DFT results

[r2SCAN meta-GGA] monoclinic Ni3Cu7 [Cm, #8]: energy of formation = 0.0 eV/atom
[GGA-PBEsol] PbCd4Se5 [Imm2], -3% uniaxial strain along [001]: volume = 30 Å³/atom
[GGA-PBEsol] KTaO3 [Pm-3m], +1% biaxial strain in the (110) plane, other dimensions held (remark: doubtful): hole mass (harmonic mean over directions) = 1.476 m_e
[HSE06 hybrid DFT] tetragonal Mg2Cu2BiSb [P-4m2, #115]: energy of formation = -0.3 eV/atom
[r2SCAN meta-GGA] monoclinic Ag2ZnSnSTe3 [Cm, #8], +2% biaxial strain in the (001) plane: energy relative to the unstrained cell = 3.273 meV/atom, mean in-plane stress, positive in tension = 0.882 GPa
[GGA-PBEsol] Zr2TiMoN4 [P2/m], +3% biaxial strain in the (100) plane: density of states within about 0.2 eV of the Fermi level = 0.352 states/eV per atom, energy relative to the unstrained cell = 25.97 meV/atom, mean in-plane stress, positive in tension = 13.22 GPa
[HSE06 hybrid DFT] trigonal ZrPt3Se5Te3 [P3m1, #156], +1.5% shear strain between [11-20] and [1-100]: density of states within about 0.4 eV of the Fermi level = 0.211 states/eV per atom
[DFT-LDA] h-zirconium ruthenium phosphide, +1% biaxial strain in the (11-20) plane (remark: doubtful: the average over energy may be far from the value at the Fermi level itself, and can even change the other way): density of states within about 0.2 eV of the Fermi level = 0.649 states/eV per atom
[SCAN+rVV10] tetragonal NbW4Mo5 [P4/mmm, #123], +2% uniaxial strain along [001], other dimensions held: density of states within about 0.2 eV of the Fermi level = 0.574 states/eV per atom
[GAM] orthorhombic Ca2CdPBi [Cmc21, #36], -2.25% uniaxial strain along [100]: theoretical band gap = 0.0 eV
[PET-MAD-S 1.6 (machine-learned potential)] B3AlP3As [Pmm2] (remark: without LO-TO splitting): top optical phonon = 766 cm-1
[mBEEF] tetragonal InGeTe2 [P4/mmm, #123]: volume = 28 Å³/atom
[B1WC] monoclinic C8H6Se2 [P21/c, #14]: theoretical band gap = 3.4 eV
[r2SCAN meta-GGA] orthorhombic Ga2Al3PAs4 [Imm2, #44]: mean electron mass = 0.18 m_e
[r²SCAN+D3(BJ)] monoclinic P4SO6 [P21/c, #14]: lowest optical phonon at the zone centre (negative if imaginary) = 40.84 cm⁻¹
[GGA-PBEsol] B3 beryllium telluride, +0.8% biaxial strain in the (111) plane: hole mass (harmonic mean over directions) = 0.287 m_e, energy relative to the unstrained cell = 1.237 meV/atom, mean in-plane stress, positive in tension = 1.110 GPa
[vdW-DF-C09] monoclinic SnGeBi4Te8 [Cm, #8], +3% uniaxial strain along [010], other dimensions held: energy relative to the unstrained cell = 6.745 meV/atom, uniaxial stress, positive in tension = 2.164 GPa
[PET-OMat-S (machine-learned potential)] Ag2Te2S [C2/m]: lowest optical phonon at the zone centre (negative if imaginary) = 25.79 cm⁻¹
[GGA-PBEsol] orthorhombic strontium hafnium oxide (SrHfO3) [Cmcm, #63], +1% uniaxial strain along [100]: mean electron mass = 0.55 m_e
[MACE-MPA-0 (machine-learned potential)] trigonal BaCuSO6 [P312, #149]: shear modulus (Hill average) = 33.61 GPa, Young's modulus (Hill average) = 89.16 GPa, elastic constant C11 = 152.8 GPa, elastic constant C12 = 66.16 GPa, elastic constant C13 = 51.22 GPa, elastic constant C33 = 132.6 GPa
[TM] trigonal Sn3S5Te [P3m1, #156], on the lattice of Zr3S5Te: density of states within about 0.2 eV of the Fermi level = 0.178 states/eV per atom
[HSE06 hybrid DFT] orthorhombic Na3Ba2SrAsSb2 [Amm2, #38]: theoretical band gap = 1.4 eV
[GGA-PBEsol] Pt16BiP [C2/m]: theoretical band gap = 0.0 eV
[r2SCAN meta-GGA] hexagonal K2Pd [P6/mmm, #191]: volume = 29 Å³/atom
[r2SCAN meta-GGA] tetragonal Hf4Ru5Zn [P4/mmm, #123], at 10 GPa: change in volume = -4.316 %
[r²SCAN+D3(BJ)] trigonal Hf4VSSe9 [P3m1, #156], on the lattice of Hf4ZrSSe9: net moment = 0.1 μB/atom
[r2SCAN meta-GGA] BiNbO4 [C2/c], -0.75% biaxial strain in the (010) plane: energy relative to the unstrained cell = 1.545 meV/atom, mean in-plane stress, positive in tension = -2.280 GPa
[PBEsol+D3(BJ)] orthorhombic Na2InGaTe4 [Amm2, #38] (remark: doubtful: it includes the strain energy of another functional's geometry): energy relative to the I-42m order = 5.683 meV/atom
[r2SCAN meta-GGA] Nb3Ru4In [R-3m]: density of states within about 0.2 eV of the Fermi level = 0.999 states/eV per atom, shear modulus (Hill average) = 36.79 GPa, Young's modulus (Hill average) = 104.7 GPa, elastic constant C11 = 329.4 GPa, elastic constant C12 = 186.4 GPa, elastic constant C13 = 163.1 GPa
[HSE12] Cs2LiFeC6N6 [Fm-3m]: largest spin moment on one atom = 1.033 μB
[GGA-PBEsol] Na2MnTeO6 [R3], no spin: energy relative to the ferromagnetic start = 1399 meV per Mn atom
[rVV10] monoclinic C13H6Cl2N3O2 [P21/c, #14]: volume = 12 Å³/atom; vs lab value: volume = 12.42 Å³/atom (293 K, diffraction)